| Formula | Symmetry | Case | Method | Remark | Result | experiment |
|---|---|---|---|---|---|---|
| wolframite-type nickel molybdate | - | -2% biaxial strain in the (001) plane | HSE06 | not the ground state | highest spin moment of any atom 1.733 μ_B; energy relative to the unstrained structure 7.662 meV atom⁻¹; direction-averaged in-plane stress σip (positive for tension) -5.950 GPa | unstrained NiMoO4 (C2/m): ordered moment = 1.45 μB (for Ni, 1.5 K, neutron powder diffraction) |
| Au1 F6 O2 | P-1, #2 | at 4 GPa | PBEsol+SOC | - | highest spin moment of any atom 0.421 μ_B; magnitude of the largest atomic orbital magnetic moment 0.002 μ_B | - |
| Ba1 Ir1 O6 Si1 | P312, #149 | - | LAK | - | highest spin moment of any atom 1.698 μ_B | - |
| MnZrF6 (manganese hexafluorozirconate) | R-3, #148 | on the lattice of MnVF6 | HSE06 | - | highest spin moment of any atom 4.639 μ_B | - |